Calculated properties

HSE06 hybrid DFT run on AuMnS2 (space group P2/c) finished: max. atomic spin moment ms = 2.136 μB
DFT-LDA run on Ta4MoWFe2 (space group P4/mmm), 2/2 superlattice (remark: doubtful: differences from other cells or methods may come from unequal k-meshes, smearings or other settings) finished: max. atomic spin moment ms = 0.699 μB, spin-orbit-induced magnetic anisotropy energy (positive for an easy axis) = 0.100 meV/atom, K_MCA (> 0 for an easy axis) = 1.075 MJ/m³
HSE06 hybrid DFT run on Am2O2BrCl (space group P2_1/m), 2/2 superlattice finished: max. atomic spin moment ms = 5.972 μB
sX-LDA run on HfVSe4 (space group P-3m1), 1/1 superlattice finished: max. atomic spin moment ms = 1.895 μB
AK13 run on wolframite-type MnMoO4 finished: max. atomic spin moment ms = 4.504 μB
HSE06+D3(BJ) run on MoTaO4 (space group P2/m) finished: max. atomic spin moment ms = 2.509 μB
HSE06 hybrid DFT run on BaSrFeRuO6 (space group F-43m), 1/1 superlattice (remark: not the ground state; doubtful: two programs disagree under PBEsol) finished: max. atomic spin moment ms = 4.150 μB
OFR2 run on BaSrCuO3 (space group Pmmm), 1/1 superlattice (remark: doubtful) finished: max. atomic spin moment ms = 0.128 μB
DFT (PBEsol) run on Cu2CrSbTe4 (space group R-3m), 2/2 superlattice finished: max. atomic spin moment ms = 3.149 μB
DFT-LDA run on B19 TiAu (space group Pmma) (remark: doubtful: the result may owe much to the strain of another method's geometry) finished: max. atomic spin moment ms = 0.467 μB; vs lab value: ordered moment 0.15 μB (for Ti, at 2 K, by neutron diffraction, on a polycrystal)
r2SCAN meta-GGA run on Mg4Co2Zn3Cd3 (space group R-3m), 2/2 superlattice (remark: doubtful) finished: max. atomic spin moment ms = 1.853 μB
r2SCAN meta-GGA run on CaCe3Se2S2 (space group Cmmm), 1/1 superlattice finished: max. atomic spin moment ms = 0.872 μB
r2SCAN meta-GGA run on Y2Co3RuSi2Ge2 (space group Pm), 2 + 2 superlattice (remark: doubtful) finished: max. atomic spin moment ms = 0.854 μB
DFT (PBEsol) run on U2SOTe2 (space group P2_1/m), 2/2 superlattice finished: max. atomic spin moment ms = 2.070 μB
SOGGA run on Cs2MnCdBr6 (space group P-3m1), 1/1 superlattice finished: max. atomic spin moment ms = 4.372 μB
HSE12s run on Ni8N (space group Fm-3m) finished: max. atomic spin moment ms = 1.158 μB
HSE06 hybrid DFT run on Y2Co3RuSi4 (space group P-4m2) (remark: doubtful) finished: max. atomic spin moment ms = 0.793 μB
r²SCAN+rVV10 run on CrWMn2O8 (space group Amm2), 1/1 superlattice finished: max. atomic spin moment ms = 4.137 μB
HSEsol run on 1T-MnSe2 (space group P-3m1) finished: max. atomic spin moment ms = 3.757 μB; vs lab value: MnSe2 (cubic, Pa-3): ordered moment 5 μB (for Mn, 4.2 K)
TASK run on MnCdSe2 (space group P-3m1), 1 + 1 superlattice finished: max. atomic spin moment ms = 4.493 μB
HSE12s run on K2RuI6 (space group Fm-3m) finished: max. atomic spin moment ms = 1.749 μB
HSE03 run on MgIr2CoC (space group P4/mmm) (remark: doubtful) finished: max. atomic spin moment ms = 1.862 μB
r2SCAN meta-GGA run on Y3TiO (space group Pm-3m) (remark: doubtful) finished: max. atomic spin moment ms = 1.653 μB
DFT (PBEsol) run on GdIr3C (space group Pm-3m) finished: max. atomic spin moment ms = 6.781 μB